DFT results

We ran r²SCAN on tetragonal Zr2CuAs4 (space group P-4m2, no. 115) (-0.75% equibiaxial strain in (001)) and found that its lattice constant a is 3.737 Å, its lattice constant c is 9.238 Å, its density is 7.024 g/cm³, its mean distance to the nearest neighbour is 2.585 Å, its shortest distance from Cu to its first shell of neighbours is 2.390 Å and its longest distance from Cu to its first shell of neighbours is 2.390 Å.
When Cu3Au-type Pt3In (+1.5% uniaxial strain parallel to [111]) is calculated with r²SCAN, the volume is 16 Å³ per atom. In the lab, unstrained Pt3In (Pm-3m) shows a volume of 15.86 Å³/atom (diffraction).
When trigonal HfTiPtSe6 (space group P3m1, no. 156) is calculated with HSE06+D3(BJ), the density of states within about 0.2 eV of the Fermi level is 0.088 states/eV per atom.
We ran GGA-PBEsol on rhombohedral NaInTe2 (space group R-3m, no. 166) and found that its shear modulus (Hill average) is 17.65 GPa, its Young's modulus (Hill average) is 44.71 GPa, its elastic constant C11 is 62.98 GPa, its elastic constant C12 is 24.20 GPa, its elastic constant C13 is 18.13 GPa and its elastic constant C33 is 45.87 GPa.
When orthorhombic TiTa2Ru (space group Immm, no. 71) is calculated with optB88-vdW, the volume is 16 Å³ per atom.
When R-niobium pentoxide (space group C2/m, no. 12) (-2% uniaxial strain parallel to [001]) is calculated with r²SCAN, the energy relative to the unstrained cell is 4.089 meV/atom and the uniaxial stress, positive in tension is -4.922 GPa.
We ran r2SCAN50 on rock-salt ZnO (space group Fm-3m) (+1% uniaxial strain along [001]) and found that its calculated smallest direct gap is 7.785 eV, its energy relative to the unstrained cell is 0.530 meV/atom and its uniaxial stress, positive in tension is 1.792 GPa. In the lab, unstrained ZnO (P63mc) shows a band gap of 3.4 eV (298 K).
When orthorhombic BeZn2STe2 (space group Imm2, no. 44) is calculated with GGA-PBEsol, the highest zone-centre vibration of the computed cell is 494.5 cm⁻¹.
When trigonal CoNiCuGa2 (space group P3m1, no. 156) is calculated with LDA, the density of states within about 0.2 eV of the Fermi level is 0.596 states/eV per atom.
When monoclinic FrCs2I3Br6 (space group C2/m, no. 12) is calculated with PET-MAD-S 1.6 (machine-learned potential), the bulk modulus is 12 GPa.
We ran TASK on triclinic InGa3S2Te4 (space group P1, no. 1) and found that its mean electron effective mass is 0.38 electron masses.
We ran r2SCAN+SOC on orthorhombic V5Mo3 (space group Pmm2, no. 25) and found that its volume is 14 Å³ per atom.